First-principles data

crystal  symmetry  theory  result  expt.
ThFe2GeC  P4mm, no. 99  r²SCAN  formation energy per atom -0.13 eV/atom  -
orthorhombic NdCoO3  Pnma, no. 62  r2SCAN+U  cell volume per atom 10.8 Å³ per atom  NdCoO3 (Pm-3m): volume = 10.72 Å³/atom (diffraction)